First-principles data

AgZn2I5 (silver zinc iodide) in P1, No. 1, at 4.5 GPa | DFT (r2SCAN) | static k value 8
LiHgBiF6 (lithium mercury bismuth fluoride) in P3, No. 143 | DFT (r2SCAN) | static k value 35
GaPOS3 in P1, +2.4% uniaxial strain along [001], other dimensions held | DFT (r2SCAN) | static k value 7
rutile GeO2 in P42/mnm, +4.5% shear strain between [001] and [110] | r²SCAN+D3(BJ) | static k value 13; vs expt.: unstrained GeO2 (P42/mnm): static permittivity 14.5 (single crystal, in the basal plane, infrared reflectance)